Benchmark for Ba(OCN)I (Pnma)

Volume. Calculations give 23.85 Å³/atom with r2SCAN, 25.56 Å³/atom with MACE-MPA-0 (machine-learned potential), 23.19 Å³/atom with r2SCAN+rVV10, 22.87 Å³/atom with PBEsol and 24.13 Å³/atom with HSE06. Measurements give 23.53 Å³/atom (298 K, diffraction).